First-principles data

1. alpha-quartz silicon dioxide (0001) surface (P3$_2$21), d$_{slab}$ = 7.3 Å: DFT-PBE EA 4.8 eV; vs experimental value: SiO2 (amorphous): electron affinity = 0.9 eV (298 K)
2. rock salt scandium mononitride (0 0 1) surface (Fm$\bar{3}$m), d$_{slab}$ = 4.5 Å: PW91 EA 2.6 eV
3. NaN3 (C2/m), (100) surface, 8.9 Å film: DFT-PBEsol EA 1.5 eV
4. aluminium arsenide (AlAs), film with its surfaces parallel to the (110) planes, ca. 10 Å thick, outermost arsenic exchanged for phosphorus: AM05 EA 4.6 eV
5. C (R-3), (10-11) surface, 13.4 Å film, hydrogen-capped: vdW-DF-cx EA 1.5 eV
6. CdSbS2Cl (Pnma), (001) surface, 12.8 Å film: MS2 EA 4.6 eV
7. zinc-blende CdS (F-43m), (110) surface, 14.4 Å film: HSE06@PBE EA 4.3 eV; vs experimental value: CdS (P63mc): electron affinity = 4.8 eV (single crystal, photoemission)
8. H$_2$MnO$_2$, neutral O monovacancy (VO) in a sheet, 35-atom supercell: DFT-PBEsol (remark: not the ground state; doubtful) EA 1.6 eV
9. antimony(III) bromide (SbBr$_3$) (R$\bar{3}$), atomically thin sheet, 3 monolayers: r2SCAN+D3(BJ) EA 3.9 eV
10. ZrSiC2 (P63mc), (10-10) surface, 8.5 Å film: DFT-PBE EA 3.0 eV
11. ordered GeS$_{0.5}$Se$_{0.5}$ (P2$_1$/m), atomically thin sheet, 1L: HSE06@PBE EA 3.1 eV
12. cubic gallium(III) nitride (1 1 0) surface, d$_{slab}$ = 4.8 Å: DFT-PBE EA 4.4 eV; vs experimental value: GaN (P63mc): electron affinity = 4.1 eV (n-type)
13. ordered Si$_{0.5}$Ge$_{0.5}$ (1 0 0) surface (Pmma), H-capped slab of thickness 7.9 Å: HSEsol EA 3.2 eV
14. InGaSe2 (Cm), sheet, 2 layers: HSE06@PBE EA 4.1 eV
15. ordered Mg$_{0.5}$Zn$_{0.5}$Se (11$\bar{2}$0) surface (R3m), d$_{slab}$ = 4.1 Å: HSE06@PBE EA 3.2 eV
16. ordered Ge$_{0.25}$Si$_{0.75}$O$_2$ (0 1 0) surface (Cmmm), d$_{slab}$ = 9.1 Å: HSE06@PBE EA 4.9 eV